Calculated properties

Within r2SCAN+U, Cr$_{2}$Ni$_{3}$O$_{24}$P$_{6}$Sb (R3) is found to have an elastic constant (C15) of -1.2 GPa.

Th2N2S (P-3m1) was studied in DFT (r2SCAN), where its elastic constant (C11) equals 224 GPa, its elastic constant (C12) equals 111 GPa, its elastic constant (C13) equals 79.3 GPa, its elastic constant (C33) equals 189 GPa, its elastic constant (C44) equals 76.8 GPa and its elastic constant (C14) equals -3.0 GPa.

Within r2SCAN+U, Ba$_{2}$CaMnO$_{6}$ (C2/c) is found to have an elastic constant (C46) of 13.5 GPa.

In$_{4}$Sn$_{5}$ (C2/m) was studied in DFT (r2SCAN), where its elastic constant (C46) equals -0.5 GPa.

Within r2SCAN+U, Ca$_{5}$Mn$_{5}$O$_{24}$Sr$_{3}$Ti$_{3}$ (P1) is found to have an elastic constant (C44) of 104 GPa, an elastic constant (C55) of 118 GPa, an elastic constant (C66) of 119 GPa, an elastic constant (C14) of -9.4 GPa, an elastic constant (C15) of -4.9 GPa and an elastic constant (C16) of -3.4 GPa.

Ru$_{2}$Zr (P6$_{3}$/mmc) was studied in DFT (r2SCAN), where its elastic constant (C11) equals 345 GPa, its elastic constant (C12) equals 205 GPa, its elastic constant (C13) equals 167 GPa, its elastic constant (C33) equals 333 GPa and its elastic constant (C44) equals 55.7 GPa.

Zr3Fe2Si4 (C2/m) was studied in DFT (r2SCAN), where its elastic constant (C11) equals 243 GPa, its elastic constant (C12) equals 118 GPa, its elastic constant (C13) equals 70.0 GPa, its elastic constant (C22) equals 270 GPa, its elastic constant (C23) equals 72.6 GPa and its elastic constant (C33) equals 287 GPa.

Ni$_{2}$RhSe$_{6}$ (C2/m) was studied in r2SCAN+rVV10, where its elastic constant (C11) equals 76.2 GPa, its elastic constant (C12) equals 33.8 GPa, its elastic constant (C13) equals 54.8 GPa, its elastic constant (C22) equals 167 GPa, its elastic constant (C23) equals 62.5 GPa and its elastic constant (C33) equals 108 GPa.

C$_{12}$H$_{16}$CuN$_{4}$O$_{4}$ (P2$_{1}$/c) was studied in r2SCAN+rVV10, where its elastic constant (C46) equals -1.1 GPa.

Within r2SCAN+U, CaO$_{7}$P$_{2}$V (P$\bar{1}$) is found to have an elastic constant (C11) of 182 GPa, an elastic constant (C12) of 37.7 GPa, an elastic constant (C13) of 52.1 GPa, an elastic constant (C22) of 221 GPa, an elastic constant (C23) of 37.2 GPa and an elastic constant (C33) of 109 GPa.

Within DFT (r2SCAN), AgCa$_{2}$Zn$_{3}$ (Cm) is found to have an elastic constant (C46) of 8.2 GPa.

Within DFT (r2SCAN), Mn$_{2}$Nb (Fd$\bar{3}$m) is found to have an elastic constant (C11) of 204 GPa, an elastic constant (C12) of 52.7 GPa and an elastic constant (C44) of 78.2 GPa.

Within DFT (r2SCAN), AlGe$_{2}$MgY (P3m1) is found to have an elastic constant (C11) of 142 GPa, an elastic constant (C12) of 43.2 GPa, an elastic constant (C13) of 36.5 GPa, an elastic constant (C33) of 130 GPa, an elastic constant (C44) of 56.8 GPa and an elastic constant (C14) of 5.8 GPa.

Within DFT (r2SCAN), trichromium silicide (Pm$\bar{3}$n) is found to have an elastic constant (C11) of 384 GPa, an elastic constant (C12) of 28.0 GPa and an elastic constant (C44) of 149 GPa. Experimentally, it has a C11 of 416 GPa, a C12 of 98.7 GPa and a C44 of 129 GPa.

Ba$_{4}$GaSi$_{3}$ (Pmm2) was studied in DFT (r2SCAN), where its elastic constant (C44) equals 18.7 GPa, its elastic constant (C55) equals 10.5 GPa and its elastic constant (C66) equals 37.5 GPa.

O$_{4}$Pd$_{3}$Tl (Fm$\bar{3}$m) was studied in DFT (r2SCAN), where its elastic constant (C11) equals 210 GPa, its elastic constant (C12) equals 137 GPa and its elastic constant (C44) equals 44.6 GPa.

Within r2SCAN+rVV10, C$_{14}$H$_{12}$CdO$_{8}$S (P2/c) is found to have an elastic constant (C46) of 1.4 GPa.

CaCo$_{2}$La (Amm2) was studied in DFT (r2SCAN), where its elastic constant (C11) equals 80.7 GPa, its elastic constant (C12) equals 27.0 GPa, its elastic constant (C13) equals 23.4 GPa, its elastic constant (C22) equals 76.5 GPa, its elastic constant (C23) equals 30.8 GPa and its elastic constant (C33) equals 39.6 GPa.

Within r2SCAN+U, Mg2InWO6 (P1) is found to have an elastic constant (C45) of 1.9 GPa, an elastic constant (C46) of -2.1 GPa and an elastic constant (C56) of 6.0 GPa.

B$_{2}$Co$_{3}$Nb$_{2}$ (C2/m) was studied in DFT (r2SCAN), where its elastic constant (C46) equals 11.5 GPa.

Within r2SCAN+U, Co$_{2}$CrO$_{24}$P$_{6}$Ti$_{3}$ (R3) is found to have an elastic constant (C15) of 1.0 GPa.

Within r2SCAN+rVV10, C10H4O9Sr2 (C2/c) is found to have an elastic constant (C46) of -2.8 GPa.

HfPd (Pm-3m) was studied in DFT (r2SCAN), where its elastic constant (C11) equals 184 GPa, its elastic constant (C12) equals 152 GPa and its elastic constant (C44) equals 41.8 GPa.

Cu$_{4}$Ge$_{2}$La$_{3}$ (C2/m) was studied in DFT (r2SCAN), where its elastic constant (C44) equals 40.0 GPa, its elastic constant (C55) equals 33.2 GPa, its elastic constant (C66) equals 33.0 GPa, its elastic constant (C15) equals -12.1 GPa, its elastic constant (C25) equals -0.9 GPa and its elastic constant (C35) equals -9.3 GPa.